PBEsol run on MgYGaSnN4 (Pm) finished: calculated min. direct gap = 0.887 eV
SevenNet-0 (machine-learned potential) run on Pd2Si (palladium silicide) (P6_3/mmc) finished: lowest Γ-point phonon frequency excluding acoustic modes (imaginary reported as negative) = -86.24 cm⁻¹
rev-vdW-DF2 run on GaBAs2 (P-6m2) (remark: doubtful: the gap is so narrow that the bands may be crossed or inverted) finished: calculated band gap Eg = 0.03 eV
LDA run on Zr2InSe3 (P-3m1) (remark: doubtful: it relaxed to a cell whose proportions differ from the given one's by over 8%) finished: ΔHf = -1.09 eV/atom
PBE run on Al2PAs (P-4m2) finished: calculated min. direct gap = 1.480 eV
PBEsol run on La8N4S3Se3 (Pm) finished: direction-averaged hole mass mh (harmonic mean) = 1.057 m_0
rev-vdW-DF2 run on PbZnNCl (P3m1), -3% (0001) biaxial strain finished: unit-cell parameter a = 3.479 Å, unit cell dimension c = 8.267 Å, ρ = 6.171 g/cm³, ⟨dNN⟩ = 2.109 Å, minimum first-shell distance around Cl = 2.424 Å, longest Cl–X distance (X = first-shell neighbor) = 2.424 Å
GFN1-xTB (tight binding) run on Ga3PAs2 (P3m1), +1% (0001) biaxial strain finished: cell volume per atom = 23.8 Å^3/atom
MACE-MPA-0 (machine-learned potential) run on Zn3PBi (Pmm2), +2.4% (001) biaxial strain finished: cell volume per atom = 23.0 Å^3/atom
WC run on Sr2HfNbO6 (P4/mmm), at 3 gigapascals finished: density of states within about 0.2 eV of the Fermi energy = 0.215 states/eV per atom
LDA run on CoIr2NiAl4 (I4mm) finished: density of states within about 0.2 eV of the Fermi energy = 0.381 states/eV per atom
LDA run on AgAl3 (P4/mmm), -3% (001) biaxial strain finished: cell volume per atom = 15.1 Å^3/atom
LDA run on Pt4GeSi3 (R3m) finished: density of states within about 0.2 eV of the Fermi energy = 0.236 states/eV per atom
CHGNet 0.3.0 (machine-learned potential) run on FeSi-type ruthenium monosilicide (P2_13), -1.5% (001) biaxial strain finished: lowest Γ-point phonon frequency excluding acoustic modes (imaginary reported as negative) = 11.72 cm⁻¹
rigid-ion Morse (force field) run on rutile tin dioxide (P4_2/mnm), at 5 gigapascals finished: c44 = 130.6 GPa [experiment: SnO2 (P42/mnm) at ambient pressure: C44 = 103 GPa (single crystal, ultrasonic pulse superposition)]
rigid-ion Morse (force field) run on BaCaTi2O6 (P4/mmm), -1.5% (001) biaxial strain finished: ΔE vs. the undeformed cell = 4.573 meV/atom, average in-plane stress (σxx + σyy)/2 (tensile > 0) = -4.137 GPa